Simulation summary

## CoFe (No. 166)
MACE-MPA-0 (machine-learned potential) results
formation energy: 0.05 eV per atom

## CsCl-type HfRu
DFT-PBEsol results
cell volume per atom: 16.4 Å^3/atom
measured: volume = 16.77 Å³/atom (diffraction)

## ordered Si$_{0.375}$Ge$_{0.625}$ (No. 215)
GFN1-xTB (tight binding) results
H$_V$ (empirical estimate): 5.709 GPa
longitudinal wave velocity of the polycrystalline aggregate: 5.601 km s⁻¹
polycrystalline transverse sound velocity: 3.088 km s⁻¹
θ$_D$^el: 358.1 K

## CoF$_2$Li$_2$O (No. 129)
DFT-r2SCAN results
largest atomic spin magnetic moment: 2.680 μ_B

## CoRuSb$_2$Si$_2$ (No. 160), biaxially strained by +1% in the (0001) plane
DFT-PBEsol results
a-axis lattice constant: 4.201 Å
cell parameter along the c axis: 20.27 Å
ρ: 7.392 g cm⁻³
average nearest-neighbor distance ⟨d$_{NN}$⟩: 2.519 Å
shortest Co–neighbor distance in the first coordination shell: 2.477 Å
largest Co–ligand distance in the first coordination shell: 2.566 Å

## Zr2WVO8 (Cmmm)
SevenNet-l3i5 (machine-learned potential) results
softest optical mode frequency at q = 0 (negative if unstable): -100.5 cm^-1

## Ba2TaSnO6 (P4/mmm)
MACE-MPA-0 (machine-learned potential) results
remark: without LO-TO splitting
highest optical phonon frequency at Γ: 554 cm^-1

## OZn
rigid-ion Morse (force field) results
cell volume per atom: 11.6 Å^3/atom
measured: volume = 11.90 Å³/atom (293 K, diffraction)

## ordered Ga$_{0.5}$Al$_{0.5}$N (No. 156), biaxially strained by +3% in the (0001) plane
DFT-r2SCAN results
effective mass of electrons: 0.23 m0

## 2H-S$_2$Sn, biaxially strained by -1.6% in the (0001) plane
PBE+D3(BJ) results
energy difference ΔE with respect to the unstrained lattice: 5.638 meV per atom
⟨σ$_∥$⟩ (tension positive): -2.519 GPa

## HCoSe2 (Cmcm)
PET-OMat-S (machine-learned potential) results
bulk modulus B: 77 GPa

## BaO$_6$SrTi$_2$ (No. 99), uniaxially strained by -1.6% along [110]
DFT-PBEsol results
a-axis lattice constant: 3.910 Å
cell parameter along the c axis: 7.992 Å
ρ: 5.665 g cm⁻³
average nearest-neighbor distance ⟨d$_{NN}$⟩: 2.073 Å
shortest Sr–neighbor distance in the first coordination shell: 2.686 Å
largest Sr–ligand distance in the first coordination shell: 2.813 Å